Q: What does HSE06 give for the point defect V_Mn[0] (site 2 of 2) in monoclinic SrMnBi2 [C2] (32-atom simulation cell)?
A: The largest spin moment on one atom is 4.255 μB.

Q: What does PBEsol give for the (10-10) surface of rhombohedral Ba2Pt2Al [R-3m] (slab thickness = 3.8 Å) (remark: doubtful: the cells may differ in a second way, such as a distortion that only some of them made, so their differences needn't come from the stated change)?
A: The surface energy is 0.6 J/m².

Task: estimate the GAM result for a neutral Al vacancy (site 1 of 5) in Ga2Al5P4As3 [R3m] (42-atom cell) (remark: doubtful: the moment doesn't fit the electron count, so bands are partly filled on this k-mesh).
Answer: net spin moment of the cell 2.817 μB and largest spin moment on one atom 0.317 μB

Task: estimate the r2SCAN+D3(BJ)-ATM result for the point defect C_i[0] in cubic MoRh7 [Fm-3m] (32-atom simulation cell).
Answer: density of states within about 0.4 eV of the Fermi level 1.087 states/eV per atom

Q: What does r2SCAN+D3(BJ)-ATM give for the point defect Te_I in rhombohedral KICl2 [R-3m] (1/7 substitution)?
A: The substitution energy is 1.2 eV.

Q: What does r2SCAN give for the (11-20) surface of rhombohedral CdZn3Se2Te2 [R3m] (slab thickness = 6.3 Å)?
A: The ionization energy is 5.7 eV.

Q: What does r2SCAN give for the point defect In_i[0] in cubic Na3AuIn2 [Fd-3m] (24-atom cell, chemical potentials of the pure elements)?
A: The formation energy is 0.5 eV.

Task: estimate the r2SCAN+rVV10 result for the (11-20) surface of rosiaite-type MnSb2O6 (slab thickness = 10.4 Å).
Answer: largest spin moment on one atom 4.432 μB

Task: estimate the HSE06 result for Ca2Pb2Te3S [I4/mmm] (remark: doubtful: the cell and its end members may not have kept one structure).
Answer: energy of mixing from CaPbTe2 and CaPbS2 in the P4/mmm structure 45.19 meV/atom

Q: What does r2SCAN give for Ga7NiSb8 [P-4m2] (far pair)?
A: The shortest distance between the two Ni atoms is 6.048 Å.

Q: What does PBEsol give for monoclinic Pd5Ag2 [C2/c]?
A: The bulk modulus is 174 GPa.

Task: estimate the r2SCAN+D3(BJ)-ATM result for the point defect Br_O (next to 2 Ga and 1 Ta) in wolframite-type GaTaO4 (1/16 substitution) (remark: doubtful: a missing or small moment may come from starting with too little spin, or none).
Answer: substitution energy 6.6 eV

Task: estimate the SevenNet-l3i5 (machine-learned potential) result for the (100) surface of tetragonal SrMnNiAs2 [I-4m2] (slab thickness = 6.0 Å).
Answer: surface energy 0.7 J/m²

Task: estimate the r2SCAN+rVV10 result for AgIn3P2Te2 [P-4m2].
Answer: calculated widest gap near the Fermi level 0.327 eV and calculated gap between filled and empty levels 0.327 eV

Q: What does SevenNet-l3i5 (machine-learned potential) give for the point defect Sn_Sb in orthorhombic Ag3SbTe4 [Pmn21] (1/4 substitution)?
A: The substitution energy is -0.5 eV.

Task: estimate the HLE17 result for the point defect P_Mg in MgGeO3 ilmenite (1/8 substitution).
Answer: calculated widest gap near the Fermi level 1.402 eV and calculated gap between filled and empty levels 0.830 eV
When undoped MgGeO3 (Pbca) is measured, the optical gap is 5.68 eV (polycrystal, 295 K, diffuse reflectance).

Q: What does HSE12s give for monoclinic PdAu3Cu3Sn5 [Cm]?
A: The density of states within about 0.4 eV of the Fermi level is 0.312 states/eV per atom.

Q: What does r2SCAN+SOC give for the point defect N_i[0] in rhombohedral AgZn5Ga4 [R-3m] (40-atom cell, chemical potentials of the pure elements) (remark: doubtful: it includes the strain energy of another functional's geometry)?
A: The formation energy is 0.9 eV.

Task: estimate the TASK result for the point defect As_S in orthorhombic Mg4STe3 [Pmm2] (1/4 substitution).
Answer: calculated widest gap near the Fermi level 2.653 eV and calculated gap between filled and empty levels 0.972 eV

Q: What does r2SCAN give for the point defect Ti_Ca in rhombohedral CaSnO3 [R-3] (1/8 substitution)?
A: The net spin moment of the cell is 1.926 μB.

Task: estimate the r2SCAN result for orthorhombic TiV3O8 [Immm].
Answer: density of states within about 0.4 eV of the Fermi level 0.440 states/eV per atom, spin polarisation near the Fermi level 99.79 %, largest spin moment on one atom 1.082 μB and energy of mixing from VO2 and TiO2 in the P42/mnm structure 21.20 meV/atom

Task: estimate the r2SCAN result for Cr4SnS8 [F-43m].
Answer: volume 20 Å³ per atom

Task: estimate the optPBE-vdW result for the (100) surface of tetragonal Mg2Cd3Se2Te3 [I-4m2] (slab thickness = 6.7 Å).
Answer: calculated smallest direct gap 1.537 eV

Q: What does r2SCAN give for Cs4CdFeF8 [Cmmm]?
A: The magnetic moment is 0.3 μB per atom.

Task: estimate the HISS result for the (001) surface of rock-salt ThN (slab thickness = 12.8 Å).
Answer: density of states within about 0.2 eV of the Fermi level 0.364 states/eV per atom

Q: What does r2SCAN give for monoclinic KLuW2O8?
A: The lattice constant a is 10.63 Å, the lattice constant b is 10.25 Å and the lattice constant c is 7.480 Å.
Experiment gives it a = 10.576, b = 10.214, c = 7.487 Å (single crystal, single-crystal X-ray diffraction, on the paper's own axes).

Task: estimate the r2SCAN+D3(BJ)-ATM result for the point defect Li_Ag in cubic LaYAg2 [Fm-3m] (1/16 substitution).
Answer: substitution energy 0.6 eV

Task: estimate the PBEsol+D3 result for CsRb2Ag3Sb2 [R-3m].
Answer: formation energy -0.3 eV per atom

Task: estimate the r2SCAN result for the point defect V_Cu[0] in trigonal Ag4CuIn3 [P3m1] (32-atom simulation cell) (remark: doubtful).
Answer: density of states within about 0.4 eV of the Fermi level 0.284 states/eV per atom

Q: What does HSEsol give for the (10-10) surface of hexagonal BaIrO3 [P63mc] (slab thickness = 9.9 Å) (remark: doubtful: it includes the strain energy of another functional's geometry)?
A: The surface energy is 0.5 J/m².

Q: What does r2SCAN+D3(BJ) give for monoclinic Cu2Sb2SeSTe2 [P2/m] (remark: doubtful: it includes the strain energy of another functional's geometry)?
A: The energy of mixing from CuSbSeTe and CuSbSTe in the R-3m structure is -0.111 meV/atom.

Q: What does PBEsol give for the point defect In_Zn in tetragonal Ta2FeIr2NiZn2 [P-4m2] (1/8 substitution) (remark: doubtful)?
A: The largest spin moment on one atom is 0.243 μB.